[r2SCAN+rVV10] Sn₂TaSe₃Te₃ in P3m1, trigonal: DOS near EF (about ±0.2 eV) = 0.502 states/eV per atom
[TPSS] CsCl-type ScRu: DOS near EF (about ±0.2 eV) = 0.857 states/eV per atom, avg. Fermi velocity vF = 5.489 10⁵ m/s
[DFT-PBE] B32 LiCd: DOS near EF (about ±0.2 eV) = 0.338 states/eV per atom, avg. Fermi velocity vF = 10.15 10⁵ m/s
[DFT-r2SCAN] Ga3N2As in P3m1, -0.5% biaxial strain in the (0001) plane: DOS near EF (about ±0.2 eV) = 0.090 states/eV per atom, energy relative to the unstrained structure = 0.649 meV per atom, ⟨σ∥⟩ (tension positive) = -1.327 GPa
[DFT (LDA)] In₃CuS₃Te₂ in P6̄2m, hexagonal: DOS near EF (about ±0.2 eV) = 0.285 states/eV per atom
[DFT (LDA)] ordered MoAs₀.₇₅P₀.₂₅ in C2, monoclinic, +1% biaxial strain in the (100) plane, other dimensions held: DOS near EF (about ±0.2 eV) = 0.681 states/eV per atom, energy relative to the unstrained structure = 4.628 meV per atom, ⟨σ∥⟩ (tension positive) = 4.966 GPa
[DFT-PBE] ZnAl intermetallic in R3̄m, rhombohedral, +3% biaxial strain in the (0001) plane, other dimensions held: DOS near EF (about ±0.2 eV) = 0.333 states/eV per atom, avg. Fermi velocity vF = 14.01 10⁵ m/s, energy relative to the unstrained structure = 12.49 meV per atom, ⟨σ∥⟩ (tension positive) = 4.022 GPa
[r2SCAN+rVV10] LaAuAl3 in I4mm, at 6 GPa: DOS near EF (about ±0.2 eV) = 0.227 states/eV per atom
[DFT-PBE] calcium silver gallium antimonide CaAgGaSb₂ in P3m1, trigonal: DOS near EF (about ±0.2 eV) = 0.278 states/eV per atom
[DFT-PBEsol] MoSb in P-6m2: DOS near EF (about ±0.2 eV) = 0.482 states/eV per atom, avg. Fermi velocity vF = 5.268 10⁵ m/s
[DFT-PBE] In2AlP2Sb in P3m1 (remark: doubtful): DOS near EF (about ±0.2 eV) = 0.043 states/eV per atom
[vdW-DF-cx] AuCu₃Sn₄ intermetallic in P2/m, monoclinic (remark: doubtful: the k-mesh, or the interpolation on it, may be too coarse): DOS near EF (about ±0.2 eV) = 0.332 states/eV per atom
[DFT-r2SCAN] Hg2GaAlO4 in P-3m1: DOS near EF (about ±0.2 eV) = 0.430 states/eV per atom
[DFT-r2SCAN] gadolinium cobalt boride GdCo₃B₂ in P6/mmm, hexagonal, -1.5% uniaxial strain along [0001]: DOS near EF (about ±0.2 eV) = 0.335 states/eV per atom, spin polarisation in the vicinity of the Fermi level = -4.56 %, largest local magnetic moment (spin contribution) = 6.760 μB
[r2SCAN+SOC] silver zinc germanide Ag₃Zn₃Ge₂ in Pmm2, orthorhombic: DOS near EF (about ±0.2 eV) = 0.300 states/eV per atom
[DFT-r2SCAN] L10 CoPt in P4/mmm, tetragonal, at 6 GPa: DOS near EF (about ±0.2 eV) = 0.724 states/eV per atom, avg. Fermi velocity vF = 4.680 10⁵ m/s, spin polarisation in the vicinity of the Fermi level = -59.05 %, largest local magnetic moment (spin contribution) = 2.126 μB [measured: CoPt (P4/mmm): ordered moment 1.7 μB (for Co, on a powder)]
[DFT-PBE] GeGa₂Te₄ in I4̄m2, tetragonal: DOS near EF (about ±0.2 eV) = 0.569 states/eV per atom
[DFT-r2SCAN] W5Nb in Cmmm: DOS near EF (about ±0.2 eV) = 0.383 states/eV per atom
[DFT-PBEsol] La₂AuAgAl₆ intermetallic in P4mm, tetragonal, -2% uniaxial strain along [010]: DOS near EF (about ±0.2 eV) = 0.257 states/eV per atom, energy relative to the unstrained structure = 3.134 meV per atom, uniaxial stress (tension positive) = -2.529 GPa
[r2SCAN+rVV10] cobalt nickel silicide CoNiSi₂ in Pmn2₁, orthorhombic, +1.12% shear strain between [001] and [010]: DOS near EF (about ±0.2 eV) = 0.301 states/eV per atom
[PBE+SOC] Pb2ZrNbO6 in P4/mmm, at 5 GPa: DOS near EF (about ±0.2 eV) = 0.379 states/eV per atom
[DFT-PBE] PbSnSbBi in R3m: DOS near EF (about ±0.2 eV) = 0.538 states/eV per atom, avg. Fermi velocity vF = 6.480 10⁵ m/s
[PBE+D3(BJ)] tantalum palladium sulfide Ta₂PdS₆ in C2/m, monoclinic: DOS near EF (about ±0.2 eV) = 0.144 states/eV per atom
[DFT-PBEsol] tungsten mononitride in P6₃/mmc, hexagonal, +3% biaxial strain in the (0001) plane: DOS near EF (about ±0.2 eV) = 0.340 states/eV per atom, energy relative to the unstrained structure = 41.60 meV per atom, ⟨σ∥⟩ (tension positive) = 20.96 GPa
[AM05] zirconium ruthenium silicide ZrRuSi in P6̄2m, hexagonal, +2% biaxial strain in the (11-20) plane: DOS near EF (about ±0.2 eV) = 0.459 states/eV per atom
[DFT (LDA)] MgZrBi2 in R-3m, -1% uniaxial strain along [0001]: DOS near EF (about ±0.2 eV) = 0.417 states/eV per atom, avg. Fermi velocity vF = 4.886 10⁵ m/s
[LAK] vanadium niobium carbide VNbC₂ in P6̄m2, hexagonal: DOS near EF (about ±0.2 eV) = 0.271 states/eV per atom
[DFT-r2SCAN] ordered Si₀.₅Sn₀.₅ in P3̄m1, trigonal: DOS near EF (about ±0.2 eV) = 0.246 states/eV per atom
[WC] Ge₃C in P3m1, trigonal: DOS near EF (about ±0.2 eV) = 0.200 states/eV per atom, avg. Fermi velocity vF = 4.529 10⁵ m/s
[PBE+D3(BJ)] NaTl-type NaIn: DOS near EF (about ±0.2 eV) = 0.227 states/eV per atom, avg. Fermi velocity vF = 7.412 10⁵ m/s
[DFT (LDA)] strontium calcium germanide SrCa₆Ge in P4/mmm, tetragonal, on the lattice of SrCa6Pb (remark: doubtful: the k-mesh, or the interpolation on it, may be too coarse): DOS near EF (about ±0.2 eV) = 0.822 states/eV per atom
[DFT-PBE] BTaSi₂ in R3m, rhombohedral, at 8 GPa: DOS near EF (about ±0.2 eV) = 0.369 states/eV per atom, avg. Fermi velocity vF = 5.890 10⁵ m/s